Simulation summary

orthorhombic Al4Ir3Co2 (space group Pmmm, #47) (ferromagnetic alignment) was studied in DFT (PBEsol), where its lattice constant a equals 4.191 Å, its lattice constant b equals 4.207 Å, its lattice constant c equals 8.267 Å, its density equals 9.142 g/cm³ and its mean distance to the nearest neighbour equals 2.485 Å.
Cu2Ga2STe3 (space group Pc) (P1 order with 42% unlike pairs) was studied in DFT (PBEsol), where its energy relative to the C2 order equals 8.066 meV/atom.
Within SevenNet-0 (machine-learned potential), orthorhombic ordered Si0.5Ge0.5 (space group Pnnm, #58) is found to have a shear modulus (Hill average) of 33.91 GPa, a Young's modulus (Hill average) of 87.65 GPa, a Poisson's ratio (Hill average) of 0.292, a Vickers hardness (empirical estimate) of 5.120 GPa, a longitudinal speed of sound in a polycrystal of 5.488 km/s and a transverse speed of sound in a polycrystal of 2.972 km/s.
Within HSE12s+SOC, triclinic C4H4GaI3N2 (space group P-1, #2) is found to have a calculated smallest direct gap of 3.198 eV.
tetragonal Pt5NiCr2 (space group I4/mmm, #139) was studied in PET-OMat-S (machine-learned potential), where its bulk modulus equals 191 GPa.
Within DFT (PBEsol), orthorhombic Pu (space group Fddd, #70) ((010) biaxial strain, ε = +3.6%) is found to have a volume of 17.4 Å³ per atom. Experiment gives unstrained Pu (P21/m) a volume of 20.03 Å³/atom (diffraction).
Within hybrid DFT (HSE06), MgPt2Ni (space group P4/mmm) (no spin) (remark: doubtful: it includes the strain energy of another functional's geometry) is found to have an energy relative to the ferromagnetic start of 594.6 meV per Ni atom.
Within GW (G0W0@r2SCAN), tetragonal Ge2Sn3ZnO6 (space group P4mm, #99) (at a pressure of 2 GPa) is found to have a calculated smallest direct gap of 1.757 eV.
Within DFT (LDA), orthorhombic TlOCl (space group Pmmn, #59) is found to have a shear modulus (Hill average) of 18.33 GPa, a Young's modulus (Hill average) of 47.36 GPa and a Poisson's ratio (Hill average) of 0.292.
Within DFT (PBEsol), tetragonal CuAg (space group P4/mmm, #123) (+2% uniaxial deformation along [100]) (remark: doubtful) is found to have a uniaxial stress, positive in tension of 2.006 GPa.
rhombohedral Sc2NO (space group R-3m, #166) was studied in DFT (PBEsol), where its lattice constant a equals 3.139 Å, its lattice constant c equals 15.45 Å, its density equals 4.529 g/cm³ and its mean distance to the nearest neighbour equals 2.207 Å.
Within DFT (PBEsol), trigonal ZnPbS2O8 (space group P-3, #147) (at the lattice parameters of BaZnS2O8) is found to have an electron effective mass of 0.81 electron masses.
Within PET-MAD-S 1.6 (machine-learned potential), monoclinic Ti4HfN (space group C2/c, #15) is found to have a shear modulus (Hill average) of 63.85 GPa, a Young's modulus (Hill average) of 164.1 GPa, a Poisson's ratio (Hill average) of 0.285, a longitudinal speed of sound in a polycrystal of 5.640 km/s, a transverse speed of sound in a polycrystal of 3.091 km/s and an elastic Debye temperature of 408.0 K.
trigonal SnGa2Cu2 (space group P-3m1, #164) was studied in DFT (r2SCAN), where its lowest optical phonon at the zone centre (negative if imaginary) equals 62.90 cm⁻¹.
Within MEAM (force field), cubic AlN (space group Fm-3m, #225) (-1.5% uniaxial deformation along [001]) is found to have an energy relative to the unstrained cell of 2.533 meV/atom and a uniaxial stress, positive in tension of -6.527 GPa.
γ-InSe (space group R3m) was studied in rVV10, where its formation energy equals -0.48 eV per atom. As measured, it has a formation enthalpy of -118 kJ/mol (at 298 K).
Within DFT (PBEsol), rhombohedral AuCu3S2 (space group R32, #155) is found to have a volume of 18.2 Å³ per atom.
α-SnSe (space group Pnma, #62) (-0.75% uniaxial deformation along [001]) was studied in hybrid DFT (HSE06), where its calculated band gap equals 1.12 eV. Experiment gives unstrained SnSe (Pnma) a band gap of 0.9 eV (approximate).
tetragonal Ni2ZrSi5 (space group I4/mmm, #139) was studied in SOGGA, where its density of states within about 0.2 eV of the Fermi level equals 0.616 states/eV per atom.
Within hybrid DFT (HSE06), 2H delafossite AgInO2 is found to have a bulk modulus of 122 GPa.
Within BEEF-vdW, tetragonal NiPt2Lu (space group P4/mmm, #123) is found to have a volume of 16.4 Å³ per atom.
Within PBEsol+D3(BJ), LiHg2TlS4 (space group I-42m) is found to have a formation energy of -0.56 eV per atom.
monoclinic Ta2AlYO8 (space group P2, #3) was studied in MACE-MPA-0 (machine-learned potential) (remark: without LO-TO splitting), where its highest zone-center phonon equals 794 cm⁻¹.
monoclinic Al6NiCoRh4 (space group C2/m, #12) was studied in MACE-MPA-0 (machine-learned potential), where its volume equals 13.0 Å³ per atom.
rhombohedral WIn6O12 (space group R-3, #148) (ε_biax = +2.4% in the (10-10) plane, all other strains zero) was studied in DFT (r2SCAN), where its calculated band gap equals 2.18 eV.
orthorhombic Ir2RuWO8 (space group Cmm2, #35) was studied in AM05, where its calculated band gap equals 0.00 eV.
Within LAK, tetragonal VCo2Si2 (space group I4/mmm, #139) (remark: doubtful: a missing or small moment may come from starting with too little spin, or none) is found to have a density of states within about 0.2 eV of the Fermi level of 0.534 states/eV per atom.
Within r2SCAN+rVV10, monoclinic MoCr2Te6 (space group C2/m, #12) (remark: doubtful) is found to have a calculated band gap of 0.00 eV.
Within HSE06+D3, triclinic C4H20Cl6Ir2O6 (space group P-1, #2) (+3% strain along [100], no Poisson relaxation) is found to have a mean distance to the nearest neighbour of 1.288 Å, a shortest distance from C to its first shell of neighbours of 1.081 Å and a longest distance from C to its first shell of neighbours of 1.091 Å.
Within hybrid DFT (HSE06), cubic TaSn2ScO6 (space group Fm-3m, #225) is found to have a formation energy of -2.29 eV per atom.
FeRu2Co2Pt4 (space group Cm) was studied in DFT (r2SCAN), where its density of states within about 0.2 eV of the Fermi level equals 0.950 states/eV per atom, its spin polarisation near the Fermi level equals -2.50 % and its largest spin moment on one atom equals 3.226 μB.
hexagonal MoNb2Ta2P5 (space group P-6m2, #187) (-2.25% strain along [11-20], no Poisson relaxation) was studied in PET-OMat-S (machine-learned potential), where its energy relative to the unstrained cell equals 7.034 meV/atom and its uniaxial stress, positive in tension equals -6.595 GPa.